When Bi$_2$Cl [Pnma] is calculated with HSEsol, the calculated bandgap energy is 0.4 eV.
When B2SbAs [I-42d] is calculated with HSE06, the calculated bandgap energy is 1.5 eV.
We ran HSE06 on AlSiP$_3$ [Pnma] and found that its calculated bandgap energy is 0.9 eV.
We ran HSE06 on CuBeInS$_3$ [Cc] and found that its calculated bandgap energy is 2.0 eV.
When RhNaK2F6 [#225] is calculated with HSE06, the calculated bandgap energy is 4.5 eV.
We ran r2SCAN on MnRh [Pnma] and found that its calculated bandgap energy is 0.0 eV.
We ran PBEsol on Li5CoNi2Si4 [P-3m1] and found that its calculated bandgap energy is 0.0 eV.
When Gd$_6$Cu$_2$Al [Immm] is calculated with r2SCAN, the calculated bandgap energy is 0.0 eV.
When AgCrS2 [R-3m] is calculated with HSE06, the calculated bandgap energy is 1.8 eV.
When melilite-type Sr$_2$ZnGe$_2$OS$_6$ is calculated with r2SCANh, the calculated bandgap energy is 3.6 eV. In experiments on Sr2ZnGe2OS6 (P-421m), the band gap is 3.73 eV (optical).
We ran r2SCAN on CaMg$_8$O$_9$ [Immm] and found that its calculated bandgap energy is 5.4 eV.
We ran HSE06 on sodium iodate [R3c] and found that its calculated bandgap energy is 3.8 eV.
We ran HSE06 on Ra$_3$BiO$_3$Br$_3$ [R3m] and found that its calculated bandgap energy is 5.0 eV.
When Cs$_3$CoO$_3$(O$_2$) [Immm] is calculated with r2SCAN+U, the calculated bandgap energy is 0.6 eV.
We ran DD-RSH-CAM with spin-orbit coupling on potassium tin tribromide [R3c] and found that its calculated bandgap energy is 3.2 eV.
We ran HSE06 on Cs$_2$Si$_2$S$_5$ [I$\bar{4}$2m] and found that its calculated bandgap energy is 4.5 eV.
We ran evGW0 on wurtzite cadmium(II) selenide [P6$_3$mc] and found that its calculated bandgap energy is 1.9 eV. As measured, it has a band gap of 1.7 eV (hexagonal).
When NaAgHfF$_6$ [P$\bar{6}$] is calculated with r2SCAN, the calculated bandgap energy is 4.0 eV.
We ran HSE06 on NaAg5F4 [I4mm] and found that its calculated bandgap energy is 3.1 eV.
We ran HSE06 on silver(I) nitrite [Imm2] and found that its calculated bandgap energy is 3.7 eV.
When NdMgPt [P$\bar{6}$2m] is calculated with r2SCAN (remark: 4f levels left out), the calculated bandgap energy is 0.0 eV.
When LiCrGeO4 [Imma] is calculated with HSE06, the calculated bandgap energy is 4.5 eV.
We ran r2SCAN on Sb2O3 [Fd-3m] and found that its calculated bandgap energy is 3.7 eV. Experimentally, it has an optical gap of 4.0 eV (roughly, for indirect transitions, at an unstated temperature, by optical measurements).
When double perovskite NaBa$_2$ReO$_6$ is calculated with DD-r2SCANH with spin-orbit coupling, the calculated bandgap energy is 4.2 eV.
We ran r2SCAN on HfFeP [P$\bar{6}$2m] and found that its calculated bandgap energy is 0.0 eV.
When dirubidium acetylide [P$\bar{6}$2m] is calculated with HSE06, the calculated bandgap energy is 4.7 eV.
We ran r2SCAN on Be$_3$NbN$_3$ [P$\bar{3}$m1] and found that its calculated bandgap energy is 0.1 eV.
When RbInO$_2$ [I$\bar{4}$2d] is calculated with r2SCAN, the calculated bandgap energy is 2.2 eV.
We ran r2SCAN on ZrRuGe [Ima2] and found that its calculated bandgap energy is 0.0 eV.
When SrBiO2Cl [P4/mmm] is calculated with r2SCAN+rVV10, the calculated bandgap energy is 1.9 eV. Experimentally, SrBiO2Cl (Cmcm) has a band gap of 3.5 eV (powder).
We ran r2SCAN on ThPb [Amm2] and found that its calculated bandgap energy is 0.0 eV.
We ran HSE06 on KLiPtTe$_2$ [P2$_1$/m] and found that its calculated bandgap energy is 1.3 eV.